Computed values

formula, symmetry, case, lab value, theory, remark, result
Mn4Sb2Sn2O13, "P1, triclinic", -, -, PBE+U, -, lattice parameter a 7.337 Å; b-axis lattice constant 7.390 Å; lattice constant c 7.390 Å
KLaZr2O6, P4/mmm, -, -, SevenNet-l3i5 (machine-learned potential), without LO-TO splitting, ω_max(Γ) 734 cm^-1
Sn2SSe, Pmm2, -1% biaxial strain in the (001) plane, -, r²SCAN+SOC, -, strain energy 1.691 meV/atom; mean in-plane stress σ∥ (positive = tensile) -1.006 GPa
GaBAsSb, Pmm2, -, -, LDA, doubtful, density of states N(E) averaged over approximately EF ± 0.2 eV 0.063 states/eV per atom
Sn4In2Mn6Pr, "P6/mmm, hexagonal", -, -, PBE, -, volume 18.6 Å3/atom
RuScLa2O6, "Fm-3m, cubic", -, -, PBE, doubtful: it includes the strain energy of another functional's geometry, heat of formation -2.65 eV per atom
GeSi3, "P3m1, trigonal", "biaxial ε∥ = -1.5%, (0001) plane", -, HSE06@PBE, -, calculated Eg (direct) 1.460 eV
Ta3Ba2NaO10, "P4/mmm, tetragonal", -, -, B3LYP, -, calculated band-gap energy 3.87 eV
PbCu3Mn2Nd, "Pnma, orthorhombic", -, -, PBE, -, volume 17.6 Å3/atom
AlGaHg2S4, "I-4, tetragonal", -, -, MACE-MPA-0 (machine-learned potential), doubtful: it relaxed to a cell whose proportions differ from the given one's by over 8%, wavenumber of the lowest-lying optical phonon at the Brillouin zone centre (negative if imaginary) -26.56 cm^-1
NbVO4, Cmmm, -, -, BLYP, -, calculated band-gap energy 0.00 eV
NiCo, "P4/mmm, tetragonal", "biaxial ε∥ = -0.75%, (001) plane", "unstrained NiCo (alloy, Fm-3m): ordered moment = 1.8 μB (for Co, neutron diffuse scattering)", PBEsol, -, density of states N(E) averaged over approximately EF ± 0.2 eV 1.181 states/eV per atom; spin polarisation near the Fermi level -72.39 %; maximum site-projected spin moment 1.638 μ_B; strain energy 1.160 meV/atom; mean in-plane stress σ∥ (positive = tensile) -2.270 GPa
Zr2Sc3N3O4, "Immm, orthorhombic", -, -, PBEsol, -, heat of formation -2.19 eV per atom
GeBi2Te4, -, "sheet, -1% uniaxial strain along a shortest lattice vector", -, WC, doubtful, IP 4.63 eV
SnCd2GeO6, "R3, rhombohedral", "biaxial ε∥ = +2.4%, (0001) plane", -, PBE, -, electron band mass 0.14 m_e
NaBH8O7, "P-1, triclinic", "biaxial ε∥ = -2%, (001) plane", -, PBE+D3(BJ), doubtful, electron band mass 2.60 m_e
CoMnC2O6, "R-3, rhombohedral", -, -, PET-OMat-S (machine-learned potential), -, elastic tensor component C44 42.28 GPa; polycrystalline Poisson's ratio ν (Hill average) 0.291; isotropic aggregate VP 6.700 km s⁻¹; transverse elastic wave velocity in the polycrystal 3.637 km s⁻¹; elastic Debye temperature θD 556.9 K
HfRuN2, P-6m2, -, -, PBEsol, -, volume 10.7 Å3/atom
CuCrS2, R3m, "+3% biaxial strain in the (0001) plane, other dimensions held", "CuCrS2 (R3m): band gap = 0.83 eV (nanostructure, UV-vis-NIR absorption)", PBEsol, doubtful: the gap is so narrow that the bands may be crossed or inverted, calculated band-gap energy 0.14 eV
Ge2As2Te5, "P-3m1, trigonal", "biaxial ε∥ = +1%, (0001) plane", -, HSE06@PBE, "doubtful: the k-points may have missed a band edge, or a crossing of bands", calculated band-gap energy 0.51 eV
Na3Cl2Br, "Immm, orthorhombic", -, -, WC, -, electron band mass 0.36 m_e
NbHfC2, "P4/mmm, tetragonal", -, -, revTPSS, -, heat of formation -0.93 eV per atom
TaSbO5, "Pm, monoclinic", -, -, PBE+U, -, volume 14.1 Å3/atom
AlSc3O6, "Cm, monoclinic", -, -, MACE-MPA-0+D3(BJ) (machine-learned potential), -, wavenumber of the lowest-lying optical phonon at the Brillouin zone centre (negative if imaginary) 104.4 cm^-1
Ti2LaNaO6, "P4/mmm, tetragonal", at 12 GPa, -, revPBE+U, -, bulk modulus 218 GPa
defect chalcopyrite In2CdSe4, -, "biaxial ε∥ = +3.6%, (100) plane", -, PET-OMAD-S (machine-learned potential), -, strain energy 7.727 meV/atom; mean in-plane stress σ∥ (positive = tensile) 1.151 GPa
AgH2N, "I-4, tetragonal", at 2 GPa, -, r2SCAN, -, density of states N(E) averaged over approximately EF ± 0.4 eV 0.149 states/eV per atom
Fe2BaS3, "Cmcm, orthorhombic", -, volume = 21.70 Å³/atom (diffraction), PBEsol, -, volume 19.0 Å3/atom
SnHfS2Se2, "P3m1, trigonal", "biaxial ε∥ = -4.5%, (0001) plane", -, PBEsol0, -, calculated band-gap energy 1.43 eV
TiCaO3, "P4mm, tetragonal", -, "TiCaO3 (perovskite, Pnma): density = 4020 kg/m³", r2SCAN, -, ρ_calc 3.846 g/cm^3; nearest-neighbor distance averaged over all atoms 1.976 Å; lattice parameter a 3.818 Å; lattice constant c 4.027 Å; mean distance d_avg of the 12 nearest atoms from the Ca site 2.776 Å
MnS, "P4/nmm, tetragonal", at 2 GPa, -, PBEsol, -, net magnetic moment μ 0.56 Bohr magnetons per atom
MgGeZnO3, P3m1, -, -, MACE-MPA-0 (machine-learned potential), -, volume 13.6 Å3/atom